{"formula": "body-centered cubic Ni", "xc": "DFT-PBEsol", "crystal density [g cm⁻³]": 9.324, "mean distance to the closest neighbouring atom [Å]": 2.386, "unit cell dimension a [Å]": 2.755, "avg. NN distance at the Ni site (8 neighbors) [Å]": 2.386, "measured": "Ni (Im-3m): a = 2.82 Å (film, 3.5 nm, grazing-angle XRD); Ni (fcc, Fm-3m): density = 8.9 g/cm³ (298 K)"}
{"formula": "Ag2Te2O7", "sg": "Imma", "case": "+0.75% biaxial strain in the (001) plane", "xc": "DFT-PBEsol", "cell volume per atom [A^3/atom]": 12.9}
{"formula": "Pt4Cu5Al3", "sg": "P3m1", "xc": "r2SCAN+rVV10", "remark": "doubtful: it includes the strain energy of another functional's geometry", "formation energy from the elements [eV atom⁻¹]": -0.48}
{"formula": "Xe", "sg": "Im-3m", "xc": "r2SCAN+D3(BJ)", "remark": "doubtful", "orientationally averaged effective hole mass (harmonic average) [mₑ]": 1.596}
{"formula": "HgAsP", "sg": "I212121", "xc": "PBEsol+D3", "remark": "doubtful: it includes the strain energy of another functional's geometry", "formation energy from the elements [eV atom⁻¹]": 0.06}
{"formula": "W4Te3Se5", "sg": "Cm", "xc": "HSEsol", "calculated bandgap energy [eV]": 1.32}
{"formula": "Mg3Cu4Al", "sg": "I4/mmm", "xc": "SOGGA", "density of states within about 0.2 eV of the Fermi energy [states/eV per atom]": 0.238}
{"formula": "ordered In0.2Al0.8N", "sg": "Imm2", "xc": "N12", "me* [mₑ]": 0.32}